[r²SCAN+U] Ni38TeO40 [Cm]: volume = 9.4 Å³ per atom
[r2SCAN] Mo5Ti25N29 [P4]: energy of formation = -1.71 eV per atom
[r2SCAN] MgAl28O42 [P3]: energy of formation = -3.20 eV per atom
[r²SCAN+rVV10] Na5B6C2N4 [P-3]: net moment = 0.00 μB per atom
[r2SCAN] Sr4Cu(AsO4)3 [I-42d]: volume = 15.5 Å³ per atom
[r2SCAN] Tc2V3 [I4/mmm], (112)-oriented surface: work function = 4.24 eV
[r2SCAN] Ti16B31C [P-6m2]: net moment = 0.00 μB per atom
[r2SCAN] InMg2LiF8 [P2/c]: net moment = 0.00 μB per atom
[r²SCAN+rVV10] indium vanadate [Pnma]: density = 4.70 g/cm³, energy above competing phases = 15 meV/atom, cohesive energy = 5.46 eV/atom [lab value: InVO4 (phase not stated): density 4.61 g/cm³ (crystalline phase)]
[r2SCAN] ScIr2O6 [P-31m]: net moment = 0.00 μB per atom
[r2SCAN] CsRaBiTeO6 [P42/mmc]: volume = 16.1 Å³ per atom
[r2SCAN] AuNi3N [Pm-3m], (211)-oriented surface: surface energy = 1.89 J/m²
[r2SCAN] strontium plumbate [R-3]: volume = 15.9 Å³ per atom [lab value: SrPbO3 (Pnma): volume 14.54 Å³/atom (diffraction)]
[r2SCAN] Sn2PtRu [P-3m1], (10-10)-oriented surface: work function = 4.40 eV
[r2SCAN] orthorhombic perovskite sodium tantalate [Pnma], (012)-oriented surface: surface energy = 1.28 J/m²
[r2SCAN] LiCuAlBS4 [Pc]: net moment = 0.00 μB per atom
[r²SCAN+rVV10] Bi23MoSbAs7Te24 [Cm], (100) surface: surface energy = 0.33 J/m²
[HSE06] bixbyite gallium oxide: computed band gap = 4.33 eV [lab value: Ga2O3 (C2/m): band gap 4.9 eV (bulk)]
[r2SCAN] B2 zirconium cobalt: shear modulus = 68 GPa, Young's modulus = 173 GPa [lab value: shear modulus 49.2 GPa (polycrystal, 296 K, ultrasonic), Young's modulus 132 GPa (polycrystal, 296 K, ultrasonic)]
[PBEsol] SnNb3Ti5O [C2221]: volume = 15.9 Å³ per atom
[r2SCAN] Hf4La3N8 [R-3m]: energy of formation = -1.72 eV per atom
[r2SCAN] Ir8Ba7LiF48 [P1]: shear modulus = 22 GPa, Young's modulus = 55 GPa
[r²SCAN+rVV10] GeAs2O7 [P21/c]: energy of formation = -1.45 eV per atom
[r2SCAN] TiCuSi [Pnma], (112) surface: surface energy = 1.99 J/m²